B2 CuPd was studied in r2SCAN meta-GGA, where its average volume per atom equals 13.2 Å³ per atom. Measurements on CuPd (Pm-3m) find a volume of 13.34 Å³/atom (diffraction).

Within PBEsol+D3(BJ), 3C-SiC ((001)-plane biaxial strain: -3.6%) is found to have an average electron effective mass of 0.28 m₀. In the lab, unstrained SiC (zincblende, F-43m) shows an electron mass of 0.31 m_e.

Within DFT (PBEsol), alpha-quartz BeF2 (P3121) (remark: without LO-TO splitting) is found to have a maximum zone-center phonon frequency (no LO-TO splitting) of 867 cm^-1.

Within DFT (PBEsol), Cu4IBr3 (P-43m) is found to have a ΔHf of -0.32 eV atom⁻¹.

AlBNAs (R3m) was studied in PET-OMAD-S (machine-learned potential), where its average volume per atom equals 12.4 Å³ per atom.

Within DFT-LDA, Nb2C (P-3m1) is found to have a mean density of states in a window of roughly ±0.4 eV centred on EF of 0.513 states/eV per atom.

Bi2CdO6 (P-31m) was studied in DFT (PBEsol), where its mean density of states in a window of roughly ±0.2 eV centred on EF equals 0.328 states/eV per atom, its GH equals 36.17 GPa, its Young's modulus (Voigt–Reuss–Hill average) equals 97.05 GPa, its single-crystal elastic constant C11 equals 199.7 GPa, its single-crystal elastic constant C12 equals 117.5 GPa and its single-crystal elastic constant C13 equals 67.94 GPa.

Within Vashishta (force field), zinc-blende InP (F-43m) (-1.2% uniaxial strain along [111]) is found to have an average volume per atom of 25.1 Å³ per atom. Measurements on unstrained InP (F-43m) find a volume of 25.03 Å³/atom (diffraction).

CdZnSe2 (P-4m2) (-2% uniaxial strain along [001]) was studied in DFT (PBEsol), where its Debye temperature ΘD from the average sound velocity equals 218.9 K.

Within DFT (PBEsol), hcp Sc (P63/mmc) is found to have a (ρλ)_ab of 13.58 10⁻¹⁶ Ω m² and a ρ × λ parallel to the c axis of 4.995 10⁻¹⁶ Ω m².

Within r2SCAN+D3(BJ), rock-salt AgCl (Fm-3m) is found to have a calculated bandgap of 1.42 eV. In the lab, it shows a band gap of 3.0 eV.

half-Heusler FeVSb (at the lattice parameters of NbFeSb) was studied in r2SCAN meta-GGA (remark: doubtful), where its calculated bandgap equals 0.00 eV.